Computed values

Compound, Space group, Case, Method, Result, measured
rutile HfO2, P42/mnm, "+3.6% uniaxial strain along [100], other dimensions held", DFT-r2SCAN, theoretical smallest direct gap 4.477 eV, unstrained HfO2 (phase not stated): smallest direct gap 5.9 eV
tetragonal Gd8O8S3Te, "P4/mmm, No. 123", -, PBE+U, lattice constant a 3.876 Å; lattice parameter c 24.61 Å, -
ordered W0.5Mo0.5O3, -, "sheet, ε_biax = +2% in plane", DFT-r2SCAN, average electron effective mass 0.71 m₀, -
tetragonal Hf2SrPbO6, "P4/mmm, No. 123", -, PBE0@PBE, theoretical smallest direct gap 5.356 eV, -
tetragonal Sn2PbZn3P6, "P-4m2, No. 115", (100) plane strained biaxially by -3.6%, HSE03, theoretical VBM–CBM gap 0.21 eV, -
CuPt-ordered GaP0.5As0.5, "R3m, No. 160", -, DFT (LDA), enthalpy of formation -0.37 eV/atom, -
tetragonal W3Ta3N4, "P4mm, No. 99", uniaxial [001] strain of +0.75%, DFT-r2SCAN, mean atomic volume 11.7 Å³ per atom, -
tetragonal LiCs2AsI6, "P4/mmm, No. 123", "+3% (001) biaxial strain, out-of-plane dimension fixed", DFT-PBE, D(E) averaged from about 0.2 eV below to about 0.2 eV above E_F 0.388 states/eV per atom; elastic strain energy 8.870 meV per atom; mean biaxial stress (tension positive) 0.978 GPa, -
Re3Se5Te, -, sheet, vdW-DF-cx, D(E) averaged from about 0.2 eV below to about 0.2 eV above E_F 0.381 states/eV per atom, -
Ga2NAs, Cm, -1% biaxial strain in the (001) plane, r2SCAN+D4, D(E) averaged from about 0.4 eV below to about 0.4 eV above E_F 0.057 states/eV per atom, -
tetragonal ordered Hg0.8Zn0.2Te, "I-4m2, No. 119", (110) plane strained biaxially by +0.75%, DFT-PBE, lattice constant a 4.640 Å; lattice parameter c 33.09 Å; density ρ 7.019 g/cm^3; average nearest-neighbor distance 2.834 Å; d_min(Zn–first shell) 2.730 Å; distance from zinc to the furthest atom in its first coordination sphere 2.730 Å, -
orthorhombic SnZrO4, "Cmmm, No. 65", -, DFT-PBEsol, average electron effective mass 0.37 m₀, -
rhombohedral ordered Ta0.5Nb0.5C, "R-3m, No. 166", (0001) plane strained biaxially by +1.5%, DFT (LDA), strain along the (0001) plane normal -1.112 %, -
cubic TiAgCs2F6, "Fm-3m, No. 225", -, DFT-PBEsol, mean atomic volume 17.2 Å³ per atom, -
AlB2-type CrB2, "P6/mmm, No. 191", at p = 16 GPa, DFT-r2SCAN, D(E) averaged from about 0.2 eV below to about 0.2 eV above E_F 0.426 states/eV per atom; mean Fermi speed 3.451 10⁵ m/s; degree of spin polarisation around E_F 60.98 %; maximum site-projected spin moment 2.036 μ_B, "CrB2 (hexagonal C32 (AlB2-type), P6/mmm) at ambient pressure: ordered moment 0.5 μB (single crystal, for Cr, neutron scattering)"
orthorhombic ordered Sn0.25Ge0.75O2, "Immm, No. 71", uniaxial [010] strain of -0.8%, DFT-PBEsol, hole effective mass (harmonic mean over directions) 1.307 m₀; elastic strain energy 0.877 meV per atom; stress along the uniaxial loading direction (positive for tension) -3.024 GPa, -